ScCo3P2 (P6/mmm) (+1.2% shear strain between [1-100] and [0001]) was studied in PBE, where its average DOS within approximately ±0.2 eV of the Fermi level equals 0.640 states/eV per atom, its spin polarization near the Fermi level equals 13.67 %, its largest local magnetic moment (spin contribution) equals 0.052 μ_B, its strain-induced change in total energy equals 0.533 meV/atom and its τ_shear equals 1.138 GPa.
B2 TiRh (Pm-3m) was studied in r2SCAN, where its average volume per atom equals 15 Å³ per atom. When TiRh (P4/mmm) is measured, the volume is 14.60 Å³/atom (diffraction).
KLiS₂ (P3m1) was studied in SevenNet-0+D3(BJ) (machine-learned potential), where its lowest zone-center optical phonon frequency (negative if imaginary) equals -92.84 cm⁻¹.
Within PBE+D3(BJ), ZrSSe (P3m1) is found to have a bulk modulus B_0 of 39 GPa.
ZrSi₃O₈ (P2/m) was studied in r2SCAN+D3(BJ)-ATM, where its Voigt–Reuss–Hill shear modulus equals 171.7 GPa, its E_Hill equals 428.6 GPa, its Voigt-Reuss-Hill Poisson ratio ν_VRH equals 0.248, its polycrystalline P-wave velocity equals 10.45 km s⁻¹ and its speed of sound (shear waves, polycrystal) equals 6.044 km s⁻¹.
NiCu₅ (C2/m) (-1.5% (001) biaxial strain) was studied in LDA, where its average volume per atom equals 11 Å³ per atom.
NbWMo (I4mm) was studied in PBE, where its average DOS within approximately ±0.2 eV of the Fermi level equals 0.420 states/eV per atom and its avg. Fermi velocity v_F equals 8.196 10⁵ m/s.
Within PBE+D3(BJ), HfSSe (P3m1) (-1% (0001) biaxial strain) is found to have a cell length a of 3.619 Å, a unit-cell edge length c of 5.947 Å, a crystallographic density D_x of 7.126 g cm⁻³, a nearest-neighbor distance averaged over all atoms of 2.571 Å, a smallest first-neighbour distance of selenium of 2.660 Å and a longest Se bond length in the first coordination shell of 2.660 Å.